H2LiN (I-4), under an applied pressure of 2 GPa by r²SCAN -> mean electron effective mass 0.57 m_e
BiCr4LiO8 (Imm2) by PW91 -> volume 11.6 Å³/atom
H-LaBO3 (P21/m) by PBE -> lattice constant a 4.189 Å, lattice constant b 5.129 Å, lattice constant c 6.429 Å, density 5.009 g/cm³, mean distance to the nearest neighbour 1.587 Å, β of the conventional cell 108.4 °; vs experiment: a = 6.348, b = 5.084, c = 4.186 Å (diffraction, on the paper's own axes), density 5.06 g/cm³ (high-temperature monoclinic, directly measured density)
CCoSi (F-43m) by LDA -> formation energy 0.72 eV/atom